DFT results

* BaSrPt in I4mm, tetragonal: DFT (PBEsol) c33 35.77 GPa, c44 8.24 GPa, intraband plasma energy for polarisation parallel to the c axis 2.526 eV, ρ × λ parallel to the c axis 33.49 10⁻¹⁶ Ω m², Hill-averaged Poisson ratio 0.300, polycrystalline longitudinal elastic wave velocity v_l 2.486 km s⁻¹
* Be2Sn2P3As in C2, monoclinic, (001) biaxial strain, ε = +2.4%: DD-r²SCANH calculated E_gap 1.43 eV
* CoSnCl5F in P1, at 0.5 GPa: r²SCAN+rVV10 magnetic moment 0.38 μB/atom
* SrPbSn2O6 in Imm2, orthorhombic: DFT (PBEsol) lowest optical-branch frequency at the BZ center (negative for an imaginary mode) 51.50 cm⁻¹, ⟨ε_∞⟩ 5.372, isotropically averaged refractive index n(λ → ∞) 2.318
* calcium hydride (CaH2) in P42/mnm, tetragonal: SCAN+rVV10 volume per atom 15.5 Å3/atom [experiment: CaH2 (Pnma): volume 11.98 Å³/atom (diffraction)]
* CrAu3 in Pm-3m: r2SCAN meta-GGA average DOS within approximately ±0.4 eV of the Fermi level 0.374 states/eV per atom, spin polarization near E_F 7.21 %, highest Γ-point phonon frequency of the simulation cell 182.0 cm⁻¹, largest atomic spin magnetic moment 4.078 μB
* BaCaRh2Ge2 in P4mm, tetragonal: r2SCAN meta-GGA volume per atom 24.6 Å3/atom
* beta-mercuric sulfide, uniaxial strain ε = +0.5% along [001]: BLYP total energy per atom referenced to zero strain 0.031 meV atom⁻¹, longitudinal stress in uniaxial tension (+) or compression (−) 0.104 GPa
* ZnIn4Sb4S in R3m, rhombohedral: HSE12s calculated lowest direct band-gap energy E_dir 0.321 eV, hole effective mass (harmonic mean over directions) 0.080 m₀
* rhombohedral BTO, at 15 gigapascals: SCAN calculated E_gap 2.36 eV [experiment: BaTiO3 (tetragonal, P4mm) at ambient pressure: band gap 3.3 eV]
* wurtzite AlN in P63mc: HSE06 hybrid DFT calculated E_gap 5.65 eV [experiment: band gap 6.09 eV (wurtzite, single crystal, 10 K, spectroscopic ellipsometry and photoluminescence)]
* GaAsSSe3 in P1, triclinic, fixed GaPSSe3 cell: HSE06 hybrid DFT calculated lowest direct band-gap energy E_dir 2.223 eV
* In7Zn2 in P-31m, trigonal: r2SCAN meta-GGA (remark: doubtful: it relaxed to a cell whose proportions differ from the given one's by over 8%) lowest optical-branch frequency at the BZ center (negative for an imaginary mode) -26.22 cm⁻¹
* NaCaLuH6 in P-6, hexagonal, (0001) biaxial strain, ε = -1%: r2SCAN meta-GGA low-frequency dielectric constant 11.3
* Sn3TeSe5 in R3, rhombohedral: rVV10 highest Γ-point phonon frequency of the simulation cell 206.2 cm⁻¹, E_mix (ref. SnSe2 and SnTe2, both P-3m1) 15.45 meV atom⁻¹
* CaMn2As2 in P-3m1, trigonal: r²SCAN+SOC (remark: not the ground state) magnetic moment 1.96 μB/atom